First-principles data

SnMgF6 (Fm-3m, No. 225) was studied in LDA+U, where its calculated band gap equals 4.63 eV.
Si3O4 (Pbam, No. 55) was studied in DFT (PBEsol), where its enthalpy of formation equals -2.03 eV/atom.
Within DD-RSH-CAM, KBrI6 (R-3m, No. 166) is found to have a calculated band gap of 2.32 eV.
NaSr3Pd (I4mm) was studied in r2SCAN+SOC, where its calculated band gap equals 0.00 eV.
ordered GaTe0.625Se0.375 (Pm, No. 6) (Pm order with 53% unlike pairs) was studied in AK13, where its calculated direct band gap equals 1.439 eV.
When Al2O3 (R-3c) is measured, the volume is 8.47 Å³/atom (300 K, diffraction). Al2O3 (C2/m, No. 12) was studied in r2SCAN meta-GGA, where its volume per atom equals 9.0 Å³ per atom.
Within r2SCAN meta-GGA, In2Pd2AgAu (P3m1, No. 156) (+3% biaxial strain in the (0001) plane) is found to have an ε_⊥ (normal to the (0001) plane) of -2.093 %.
Within HSE06 hybrid DFT, MgLa2FeO6 (C2/m) (at 2 GPa) is found to have a maximum atom-resolved spin moment of 1.952 μ_B.